[HSE06@PBE] 1T-HfSe2 in P-3m1, sheet, 4 layers: theoretical smallest valence-to-conduction band gap at the same k-point = 2.330 eV [lab value: bulk HfSe2 (1T, P-3m1): smallest direct gap 2.02 eV (reflectivity)]
[r2SCAN] body-centered tetragonal zinc oxide, (100) facet, 8.3 Å thick: theoretical smallest valence-to-conduction band gap at the same k-point = 1.539 eV [lab value: bulk ZnO (P63mc): band gap 3.34 eV]
[PBE] RbKGeF6 in P3m1, (11-20) surface, 11.7 Å film: theoretical smallest valence-to-conduction band gap at the same k-point = 5.312 eV
[LAK] altaite (lead telluride), (001) facet, 12.9 Å thick (remark: doubtful: the k-points may have missed a band edge, or a crossing of bands): theoretical smallest valence-to-conduction band gap at the same k-point = 1.538 eV [lab value: bulk PbTe (rocksalt, Fm-3m): smallest direct gap 0.32 eV (300 K, direct)]
[HSE06@PBE] CdTeMoO₆ in P4̄2₁m, two-dimensional structure, 1 ML: theoretical smallest valence-to-conduction band gap at the same k-point = 4.784 eV [lab value: bulk CdTeMoO6 (tetragonal, P-421m): band gap 3.59 eV]
[PBE] TiSiO4 in Pmn21, (100) surface, 5.7 Å film: theoretical smallest valence-to-conduction band gap at the same k-point = 2.888 eV
[HSE06] boron nitride in P6̄m2, two-dimensional structure, 2 layers thick: theoretical smallest valence-to-conduction band gap at the same k-point = 5.899 eV [lab value: BN (hexagonal (h-BN), P63/mmc): smallest direct gap 6.4 eV (film, 300 K, photocurrent spectroscopy)]
[SCAN] chalcopyrite CuGaSe2 in I-42d, (110) surface, 11.9 Å film: theoretical smallest valence-to-conduction band gap at the same k-point = 1.171 eV [lab value: bulk CuGaSe2 (chalcopyrite, I-42d): band gap 1.68 eV]
[HSE06@PBE] LiNbS₃ in R3c, (112̄0) facet, 12.6 Å thick: theoretical smallest valence-to-conduction band gap at the same k-point = 1.889 eV
[r2SCAN] PbSbAsO₆ in P312: theoretical smallest valence-to-conduction band gap at the same k-point = 2.809 eV
[LDA] rock-salt CaTe in Fm-3m: theoretical smallest valence-to-conduction band gap at the same k-point = 2.613 eV
[HSE06@PBE] monoclinic GaAlO₃: theoretical smallest valence-to-conduction band gap at the same k-point = 5.360 eV [lab value: GaAlO3 (alloy, R-3c): band gap 6.45 eV (film, XPS energy-loss onset)]